In experiments on CoSbS (Pbca), the band gap is 0.69 eV (undoped, from high-temperature resistivity, Arrhenius fit of resistivity). costibite cobalt antimony sulfide (Pmn2<sub>1</sub>) was studied in DFT-PBEsol, where its calculated band-gap energy equals 0.0 eV.
Ga<sub>2</sub>AlInO<sub>6</sub> (Cm) was studied in DFT-r2SCAN, where its calculated band-gap energy equals 3.0 eV.
Experimentally, WMoS4 (alloy, P63/mmc) has a band gap of 2.2 eV (1 layer, 300 K, scanning tunnelling spectroscopy). Within DFT (LDA), a sheet of WMoS4 (Cm) (2 layers) is found to have a calculated band-gap energy of 1.1 eV.
GaAlAs2 (Pmn21) was studied in mBJ, where its calculated band-gap energy equals 1.8 eV.
Ga<sub>2</sub>AlAsSb<sub>2</sub> (P3m1) was studied in vdW-DF-cx, where its calculated band-gap energy equals 0.0 eV.
Within optB86b-vdW, a (001) slab of Ru<sub>2</sub>Si (Pnma) (11.1 Å film) is found to have a calculated band-gap energy of 0.0 eV.
Within DFT-PBEsol, PtPd3Ni2Si3 (Amm2) is found to have a calculated band-gap energy of 0.0 eV.
Within DFT-PBE, the (11-20) surface of PbSnSSe (R3m) (4.2 Å film) is found to have a calculated band-gap energy of 1.3 eV.